Ti3Sn in Pm-3m by hybrid DFT (HSE06) => volume 17.8 Å³ per atom
rhombohedral intermetallic La2Pd in R-3m, #166 by DFT-PBEsol => volume 30.0 Å³ per atom
monoclinic In3GaP3Sb in Cm, #8, -3% uniaxial strain along [010] by DFT-PBEsol => volume 25.7 Å³ per atom
Mg4Zn4S7Se in P3m1, -1.5% biaxial strain in the (10-10) plane by DFT-PBEsol => volume 20.9 Å³ per atom
hexagonal TiSiC2 in P63mc, #186 by MACE-MPA-0 (machine-learned potential) => volume 11.9 Å³ per atom
tetragonal intermetallic La2PtGa10 in I4/mmm, #139 by DFT (r2SCAN) => volume 19.5 Å³ per atom
monoclinic intermetallic Ni3Al5 in C2/m, #12, +1.5% biaxial strain in the (001) plane by DFT (r2SCAN) => volume 13.2 Å³ per atom
Rb2CdPbTe4 in I-42m by DFT-PBEsol => volume 35.3 Å³ per atom
cubic intermetallic WPt7 in Fm-3m, #225 by BEEF-vdW => volume 15.9 Å³ per atom
calcite-type FeBO3, -2% uniaxial strain along [0001] by SevenNet-0 (machine-learned potential) => volume 9.2 Å³ per atom [experiment: unstrained FeBO3 (R-3c): volume 8.95 Å³/atom (diffraction)]
rhombohedral PbSi6C3Ge4 in R3m, #160 by DFT (r2SCAN) => volume 17.5 Å³ per atom
hexagonal intermetallic MoNi3 in P63/mmc, #194 by optB88-vdW => volume 12.0 Å³ per atom [experiment: MoNi3 (Pmmn): volume 11.90 Å³/atom (diffraction)]
orthorhombic Nb4Ru4CN3 in Amm2, #38 by PET-MAD-S 1.6 (machine-learned potential) => volume 12.0 Å³ per atom
monoclinic scandium tantalum carbide (Sc2TaC2) in C2/c, #15, -3% biaxial strain in the (001) plane by hybrid DFT (HSE06) => volume 13.8 Å³ per atom
tetragonal intermetallic Ti5In4Ga in P4/mmm, #123, +1.5% uniaxial strain along [110] by DFT (r2SCAN) => volume 18.4 Å³ per atom
beta-cristobalite-like CO2 by DFT-PBEsol => volume 7.6 Å³ per atom [experiment: CO2 (Pa-3): volume 14.82 Å³/atom (150 K, diffraction)]